DFT results

compound	symmetry	case	functional	volume [Å³/atom]	measured
B2 CoFe	No. 221	-0.8% uniaxial strain along [001]	PET-OMat-S (machine-learned potential)	11	unstrained CoFe (Pm-3m): volume = 11.66 Å³/atom (diffraction)